PBE+D3(BJ) run on SiS2-type BeBr2, -1.5% [001] uniaxial strain finished: volume = 26.1 Å³ per atom; vs lab value: unstrained BeBr2 (Ibam): volume 26.77 Å³/atom (diffraction)